Computed values

We ran r²SCAN+U on KCr3(SO4)2(OH)6 in R-3m and found that its energy of formation is -1.76 eV/atom.
Measurements on ScF3 (Pm-3m) find a bulk modulus of 61 GPa (290 K, neutron powder diffraction). When cubic ScF₃ is calculated with DFT-r2SCAN, the bulk modulus is 99 GPa.
We ran G0W0@r²SCAN on YInO3 in P63cm and found that its least direct gap by G0W0 from r2SCAN is 4.33 eV and its excess of the least direct gap over the band gap by G0W0 from r2SCAN is 0.34 eV.
When NaSb (P21/c) is measured, the band gap is 0.82 eV. When NaSb in P2₁/c is calculated with DFT-HSE06, the calculated band gap is 0.89 eV.
We ran DFT-r2SCAN on PdRhO2 in R-3m and found that its volume is 12.0 Å³/atom.
When Ga₈O₅(BO₄)(BO₃)₃ (2 0 1̄) in Cm is calculated with DFT-r2SCAN (remark: may be polar), the surface energy is 0.80 J/m2.
When KSbO₂ in C2/c is calculated with DFT-r2SCAN, the density is 4.25 g/cm³, the energy above competing phases is -37 meV/atom and the cohesive energy is 3.92 eV/atom.
When La₂Mn₂O₃Se₂ in I4/mmm is calculated with DFT-r2SCAN, the shear modulus is 45 GPa and the Young's modulus is 114 GPa.
When the (221) surface of Ca2BiO2(AsO4) in Cmc21 is calculated with DFT-r2SCAN, the surface energy is 0.77 J/m2.
When Ba₅B₄TeO₁₄ in P4/mnc is calculated with diffusion Monte Carlo on cohesion (with LDA's fixed nodes, against r²SCAN), the correction by diffusion Monte Carlo to the cohesive energy is -0.16 eV per atom.
When SnIrTe in P2₁/c is calculated with DFT-r2SCAN, the density is 10.65 g/cm³, the energy above competing phases is 2 meV/atom and the cohesive energy is 4.62 eV/atom.
When α-Ba₂P₂O₇ is calculated with DFT-HSE06, the calculated band gap is 6.97 eV.
When CaTiAs₂ in R3̄m is calculated with DFT-r2SCAN, the relative energy of the chalcopyrite form is 300 meV per atom.
We ran HSE06, with r²SCAN's spin-orbit correction on Ag₂I₃Br in P1̄ and found that its calculated band gap in the cell is 1.47 eV.
When Ti₆Co₇Al₁₇ in Fm3̄m (double counting: fixed, bands: pbesol, kelvin: 600) is calculated with PBEsol+DMFT at 600 K with a fixed double counting, paramagnetic, the paramagnet's gap by DMFT is 0.0 eV, the mass enhancement by DMFT is 1.24, the electronic heat capacity coefficient γ by DMFT, per formula unit is 50.5 mJ/(mol K²), the lasting local moment by DMFT is 0.13 μB and the largest instantaneous local moment along one axis by DMFT is 1.67 μB.
We ran PBEsol+DMFT at 600 K with a fixed double counting on BaV₄O₉ in P2/c (double counting: fixed, bands: pbesol, kelvin: 600) and found that its magnetic ions' share of the states at the poorer edge of the gap by DMFT, taken as 0 if there is no gap or a wide band sets it is 0.00 %.
We ran DFT-r2SCAN on YZrN₂ in R3̄m and found that its volume is 13.2 Å³/atom.
We ran DFT-r2SCAN on Y₃Si in Pnma and found that its density is 4.36 g/cm³, its energy above competing phases is 24 meV/atom, its cohesive energy is 4.76 eV/atom and its states at Fermi level is 0.41 per eV per atom.
We ran DFT-HSE06 on alpha-SeO₂ and found that its calculated band gap is 5.06 eV.
We ran a learned potential, Reuss's bound at 300 K, on a structure that the potential relaxed and DFT didn't on BaAlSi5O2N7 in P1 and found that its Reuss bulk modulus at 300 K by a learned potential is 160.3 GPa.
When Ba4OF6 in P42/nmc is calculated with DFT-HSE06, the calculated least direct gap is 5.08 eV, the density is 4.75 g/cm³ and the energy above competing phases is 12 meV/atom.
When InSnAs in Imm2 is calculated with DFT-HSE06, the calculated band gap is 0.00 eV.
In experiments on BP (F-43m), the shear modulus is 136 GPa and the Young's modulus is 324 GPa. When zinc-blende BP in F-43m is calculated with r²SCAN+U+rVV10, the shear modulus is 174 GPa and the Young's modulus is 390 GPa.
We ran DFT-r2SCAN on Fe2TcGa in I4/mmm and found that its net moment is 0.00 μB/atom.